Simulation summary

Within PBEsol, HfWAlC in No. 187 (pressurized to 8 GPa) is found to have a mean atomic volume of 13.9 Å3/atom.
Sc5InN6 in P2/m (-1% uniaxial strain along [010]) was studied in PBE, where its calculated band gap E_g equals 0.52 eV.
α-tin was studied in GFN1-xTB (tight binding), where its mean atomic volume equals 34.4 Å3/atom. Experimentally, it has a volume of 34.19 Å³/atom (diffraction).
Within MACE-MPA-0 (machine-learned potential), Ba2YNbO6 in Fm-3m (-1.5% uniaxial strain along [111]) is found to have a mean atomic volume of 15.6 Å3/atom. Measurements on unstrained Ba2YNbO6 (Fm-3m) find a volume of 14.99 Å³/atom (diffraction).